When cesium hexafluoroiridate(IV) [P-3m1, No. 164] is calculated with DFT-PBE, the formation energy is -2.21 eV per atom.
When LiMn3Co3P4 [P-6m2, No. 187] is calculated with DFT (LDA), the volume is 10.8 Å³ per atom.
We ran DFT-PBE on ErIrGe [Pnma, No. 62] (remark: 4f moments left out) and found that its magnetic moment is 0.00 μB per atom.
When α-ferrous sulfate is calculated with r²SCAN+U, the density is 3.62 g/cm³ and the energy above competing phases is -65 meV/atom. Experimentally, it has a density of 3.65 g/cm³ (α, CrVO4 type, powder, X-ray density).
When RbClO4 [P21/m] is calculated with DFT-r2SCAN, the formation energy is -0.71 eV per atom. As measured, RbClO4 (Pnma) has a formation enthalpy of -103.87 kcal/mol (298 K).
When Li5Cr3O8 [F222, No. 22] is calculated with DFT-r2SCAN, the largest atomic moment is 2.03 μB, the magnetisation is 0.61 T, the size of the spin polarisation at Fermi level is 100 % and the lead of parallel spins over the best other order is 29 meV per magnetic atom.
We ran DFT-PBE on Na2(OH)I [P-1] and found that its volume is 26.9 Å³ per atom.
When nickel molybdate [I4_1md, No. 109] is calculated with r²SCAN+U, the largest atomic moment is 1.67 μB, the magnetisation is 0.36 T and the lead of parallel spins over the best other order is 1 meV per magnetic atom. In the lab, NiMoO4 (C2/m) shows an ordered moment of 1.45 μB (for Ni, 1.5 K, neutron powder diffraction).
When manganese(II) oxide [P4_2/mnm, No. 136] is calculated with r²SCAN linear response, the Curie-Weiss temperature by linear response is -1030 K. Experimentally, MnO (fcc, Fm-3m) has a Curie-Weiss temperature of -610 K.
When ThHfO4 [I4_1/a, No. 88] is calculated with DFT-HSE06, the theoretical least direct gap is 6.65 eV.
When Li2RhCdSn [R3m, No. 160] is calculated with r²SCAN+rVV10, the density is 7.00 g/cm³, the cohesive energy is 3.17 eV/atom and the states at Fermi level is 0.344 per eV per atom.
We ran BEEF-vdW on MgBe2S4 [Pnnm, No. 58] (compare: mixture) and found that its formation energy in BEEF-vdW is -0.992 eV per atom, its spread of the formation energy over BEEF-vdW's ensemble is 0.192 eV per atom, its spread of the energy above the mixture of its competing phases is 23 meV per atom and its share of the ensemble in which it lies below the mixture of its competing phases is 1 %.